[MACE-MPA-0 (machine-learned potential)] orthorhombic hafnium zirconium iron arsenide Hf4Zr2FeAs2 in Amm2, orthorhombic: volume = 18.8 Å³ per atom
[HSE12s] CaCrF6 in R-3 (remark: doubtful: it relaxed to a cell whose proportions differ from the given one's by over 8%): volume = 16.4 Å³ per atom [observed: volume = 14.54 Å³/atom (diffraction)]
[r2SCAN] tetragonal Cs2VF2I4 in I4/mmm, tetragonal: density = 3.907 g/cm³, mean distance to the nearest neighbour = 2.703 Å, lattice constant a = 8.359 Å, lattice constant c = 10.49 Å, mean distance from the V site to its 2 nearest neighbours = 1.767 Å
[r2SCAN] tetragonal Pd4Ag2ZnCd intermetallic in P4/mmm, tetragonal: density = 10.78 g/cm³, mean distance to the nearest neighbour = 2.722 Å, lattice constant a = 4.259 Å, lattice constant c = 6.960 Å, mean distance from the Cd site to its 12 nearest neighbours = 2.799 Å
[r2SCAN] trigonal cesium lithium zinc fluoride CsLiZnF6 in P-31c, trigonal: energy of formation = -2.17 eV per atom
[PET-OMat-S (machine-learned potential)] monoclinic Ta3Ir2PdGaAlIn in Pm, monoclinic, uniaxially strained by -0.75% along [001]: volume = 16.4 Å³ per atom
[PBEsol] trigonal Fr3HBr2 in P-3m1, trigonal: lowest optical phonon at the zone centre (negative if imaginary) = 26.66 cm⁻¹, mean electronic relative permittivity = 2.985, long-wavelength refractive index (mean over directions) = 1.728, birefringence (extraordinary less ordinary index) = 0.010
[PBEsol+D3(BJ)] hexagonal UPd2Sn3 intermetallic in P6/mmm, hexagonal (remark: not the ground state): density of states within about 0.2 eV of the Fermi level = 1.502 states/eV per atom, spin polarisation near the Fermi level = 69.28 %, largest spin moment on one atom = 2.674 μB
[r2SCAN+D3(BJ)] triclinic C9H8INO2S in P-1, triclinic: lowest optical phonon at the zone centre (negative if imaginary) = 36.00 cm⁻¹
[HSE06] rhombohedral cadmium mercury zinc telluride Cd2HgZn2Te5 in R3m, rhombohedral, R3m-ordered, unlike-pair fraction 40% (remark: doubtful: it includes the strain energy of another functional's geometry): energy relative to the R3m order with 20% unlike pairs = -0.670 meV/atom
[vdW-DF-cx] HfMn2Ga5 in I4/mmm, spins ferromagnetic (remark: doubtful: it includes the strain energy of another functional's geometry): energy of formation = -0.24 eV per atom
[AM05] TiTaO4 in P2/c: theoretical band gap = 0.00 eV